crystal, space group, case, method, remark, result, experimental value
palladium copper selenide Pd3CuSe6, R3, -, DFT-r2SCAN, -, lattice constant a 6.433 Å; lattice constant c 16.76 Å, -
AgCl, R3m, "Br substituting for Cl (site 2 of 3), 1 in 12", DFT-r2SCAN, doubtful, lattice constant a 4.298 Å; lattice constant c 30.48 Å; change in volume per atom 1.034 %, -
Ni2As, Fm-3m, -, DFT-r2SCAN, -, lattice constant a 5.421 Å, -
ordered HgS0.6Se0.4, C2, -, DFT-PBEsol, -, lattice constant a 13.35 Å; lattice constant b 5.980 Å; lattice constant c 9.441 Å; density 7.823 g/cm³; mean distance to the nearest neighbour 2.563 Å; β of the conventional cell 134.9 °, -
ordered AlP0.2Sb0.8, R3m, "substitutional Cd impurity at the Al site (Cd_Al) (site 1 of 5), 1 in 20", DFT-r2SCAN, -, lattice constant a 4.270 Å; lattice constant c 52.75 Å; mean distance from the doped site to its 4 nearest neighbours 2.699 Å; change in volume per atom 0.706 %, -
intermetallic Au7Cd2Ag, Cm, -, DFT-r2SCAN, "doubtful: the k-mesh, or the interpolation on it, may be too coarse", lattice constant a 15.08 Å; lattice constant b 4.100 Å; lattice constant c 5.893 Å; β of the conventional cell 100.0 °, -
Ti4Ni4GeSi3, Pm, "Sc substituting for Ti (next to 1 Ge, 6 Ni and 4 Si), 25% Sc", DFT-PBEsol, -, lattice constant a 6.186 Å; lattice constant b 3.691 Å; lattice constant c 7.035 Å; mean distance from the doped site to its 11 nearest neighbours 2.757 Å; change in volume per atom 3.075 %, -
yttrium cobalt phosphide YCo2P2, P4/nmm, "substitutional Zn impurity at the Co site (Zn_Co) (4-fold site), 1 in 16", DFT-r2SCAN, -, lattice constant a 3.919 Å; lattice constant c 9.042 Å; mean distance from the doped site to its 4 nearest neighbours 2.432 Å; change in volume per atom 1.027 %, -
MnCo2Al, Fm-3m, -, DFT-PBEsol, -, lattice constant a 5.624 Å; density 7.460 g/cm³; mean distance to the nearest neighbour 2.435 Å; mean distance from Co to its 8 nearest neighbours 2.435 Å, a = 5.756 Å (L2_1)
intermetallic Sr3Au2In7, C2/m, -, DFT-r2SCAN, -, lattice constant a 10.79 Å; lattice constant b 6.242 Å; lattice constant c 10.17 Å, -
zinc osmium fluoride ZnOsF6, R-3, -, DFT-r2SCAN, -, lattice constant a 5.010 Å; lattice constant c 13.88 Å, -
ordered GeSe0.5Te0.5, -, atomically thin sheet, DFT-PBEsol, -, lattice constant a 4.050 Å; lattice constant b 4.171 Å; mean distance to the nearest neighbour 2.602 Å; height between the outermost atoms 2.865 Å; mean distance from Se to its 3 nearest neighbours 2.622 Å, -
intermetallic MgZrAl, P-62m, -, DFT-r2SCAN, -, lattice constant a 7.889 Å; lattice constant c 3.320 Å, -
Zn3Hg3S4Se2, Cm, -, DFT-PBEsol, -, lattice constant a 14.90 Å; lattice constant b 3.999 Å; lattice constant c 9.668 Å, -
NbRb2Br2I4, C2/m, -, DFT-r2SCAN, -, lattice constant a 10.42 Å; lattice constant b 11.78 Å; lattice constant c 7.767 Å; density 4.372 g/cm³; mean distance to the nearest neighbour 2.917 Å; β of the conventional cell 132.1 °, -
intermetallic Ti5Pd3, P4/mmm, -, DFT-r2SCAN, -, lattice constant a 2.922 Å; lattice constant c 14.83 Å; density 7.324 g/cm³; mean distance to the nearest neighbour 2.757 Å; shortest distance between two atoms 2.731 Å, -
titanium iridium germanide TiIrGe, P-62c, -, DFT-r2SCAN, -, lattice constant a 6.859 Å; lattice constant c 6.827 Å, -
yttrium nickel germanide YNi6Ge6, P6/mmm, -, DFT-r2SCAN, -, lattice constant a 5.124 Å; lattice constant c 7.814 Å; density 8.196 g/cm³; mean distance to the nearest neighbour 2.462 Å; shortest distance between two atoms 2.419 Å, -
MgTi4InN2, P-6m2, "P substituting for N, 1 in 8", DFT-r2SCAN, -, lattice constant a 3.108 Å; lattice constant c 14.33 Å; mean distance from the doped site to its 6 nearest neighbours 2.291 Å; change in volume per atom 3.370 %, -
InGa3PAs3, P1, -, DFT-r2SCAN, -, lattice constant a 4.038 Å; lattice constant b 7.013 Å; lattice constant c 7.022 Å, -
niobium iron cobalt silicide Nb16FeCo15Si16, I-43m, -, DFT-r2SCAN, -, lattice constant a 11.21 Å, -
full-Heusler PbPd2Sc, -, -, DFT-r2SCAN, -, lattice constant a 6.648 Å, a = 6.63 Å (powder X-ray diffraction)
2H-WTe2, -, -, r2SCAN+rVV10, -, lattice constant a 3.539 Å; lattice constant c 14.21 Å; density 9.460 g/cm³; mean distance to the nearest neighbour 2.723 Å; mean distance from Te to its 3 nearest neighbours 2.723 Å, WTe2 (Pmn21): density 9.43 g/cm³
intermetallic FePt3, P4/mmm, "substitutional Mg impurity at the Pt site (Mg_Pt) (site 2 of 2), 1 in 24", DFT-r2SCAN, -, lattice constant a 3.913 Å; lattice constant c 3.832 Å; mean distance from the doped site to its 12 nearest neighbours 2.747 Å; change in volume per atom 0.105 %, -